At the r²SCAN level, MoVW2 in Fm-3m shows a bare plasma frequency ωpl of 6.83 eV, an RMS Fermi velocity of 7.89 ×10⁵ m/s and a ρλ of 9.11 ×10⁻¹⁶ Ω m².
According to r²SCAN, Mg2Pd5Zn5 in C2/m has an unscreened Drude ħω_p of 5.98 eV, a lowest principal unscreened plasma frequency of 5.10 eV, a localised surface plasmon Q factor (−ε1/ε2) for 633 nm light of 1.3, a solar absorptance αs (opaque) of 28 %, a daylight transmittance of a 10 nm film of 41 % and a hyperbolic bandwidth of 0.00 eV.
At the r²SCAN level, Cu5Pt2Zn in Pbam shows a real dielectric function ε1(633 nm) of -12 and an imaginary relative permittivity (2nk) at 633 nm of 18.
At the r²SCAN level, Ag4La3Sc in P4/mmm (remark: metallic, and in good metals electrons carry most of the heat) shows a K/μ of 3.22, a speed of longitudinal sound waves of 3.41 km/s, a transverse sound velocity of 1.60 km/s, an average elastic wave velocity vm of 1.80 km/s, a Debye characteristic temperature of 182 K and a κ_min of 0.42 W/(m·K).
At the HSE06 level, lithium zinc thiophosphate (LiZnPS4) in I-4 shows a calculated electronic band gap of 3.85 eV. As measured, it has a band gap of 3.38 eV (powder, optical gap).
At the GW (G0W0 from r2SCAN) level, As3In5S3 in Pmm2 shows a calculated minimum direct band gap of 1.16 eV, a Z(VBM) of 0.76, a quasiparticle renormalization factor Z at the CBM of 0.77, a calculated band gap in the presence of spin-orbit coupling of 1.14 eV and a calculated spin-orbit-corrected direct band-gap energy of 1.14 eV.
At the r2SCAN+rVV10 level, Br3NaTl2 in Immm shows a b-axis hole effective mass of 0.49 m0, a hole effective mass along c of 0.66 m0 and a m*h,a of 1.8 m0.
At the r2SCAN+U level, La3Np2O10 in P-1 shows a total magnetic moment per atom of 0.20 μB/atom.
According to r²SCAN, Ba2Sc3Sn4 in P21/c has an average Bader charge of Ba of 1.15 e, an average Bader charge of Sc of 1.44 e and an average Bader charge of Sn of -1.66 e.
According to r2SCAN+U, Br6CaCeK in P-31c has an absolute difference between majority- and minority-spin VBM energies of 1.44 eV and a fully spin-polarised energy range at the bottom of the conduction band of 0.85 eV.
At the r2SCAN+rVV10 level, zinc dicyanamide (ZnC4N6) in Pnma shows a mean Zn Bader volume of 11.4 Å³, a mean C Bader volume of 7.1 Å³ and a mean N Bader volume of 20.3 Å³.
At the HSE06 level, AuInS2 in P2/c shows a calculated electronic band gap of 1.49 eV.